First-principles data

compound & space group & system & method & result & expt. \\
\hline
ordered Al$_{0.875}$In$_{0.125}$P & P$\bar{3}$m1 & - & MACE-MPA-0 (machine-learned potential) & volume 16.9 Å³ per atom & - \\
La$_2$Ti$_2$SiO$_9$ & C2/m & - & r²SCAN & formation energy -3.58 eV per atom & - \\
Rb3NbO4 & I-42m & - & vdW-DF-C09 & formation energy -2.37 eV per atom & - \\
In2Te3 & Fmm2 & - & rev-vdW-DF2 & volume 31.7 Å³ per atom & In2Te3 (F-43m): volume 35.18 Å³/atom (diffraction) \\
Ta$_2$Si$_5$C$_7$ & R3m & on the lattice of Ti2Si5C7 & r²SCAN & mean distance to the nearest neighbour 1.896 Å; mean distance from the Ta site to its 4 nearest neighbours 2.046 Å & - \\
CaRuFeP$_2$ & I$\bar{4}$m2 & on the lattice of SrRuFeP2 & PBEsol+DMFT & largest lasting moment of a d shell in the paramagnet 0.276 μB; largest instantaneous moment of a d shell 1.736 μB; mass enhancement of the quasiparticles 1.295 & - \\
V$_2$Mn$_3$CoSi$_2$ & R3m & - & r²SCAN & shear modulus (Hill average) 164.8 GPa; Young's modulus (Hill average) 411.1 GPa; elastic constant C11 490.9 GPa; elastic constant C12 162.9 GPa; elastic constant C13 160.0 GPa; elastic constant C33 492.5 GPa & - \\
Ca$_2$AuCu$_4$As$_3$ & P$\bar{4}$m2 & +2.4% biaxial strain in the (001) plane, other dimensions held & HSE & density of states within about 0.2 eV of the Fermi level 0.178 states/eV per atom & - \\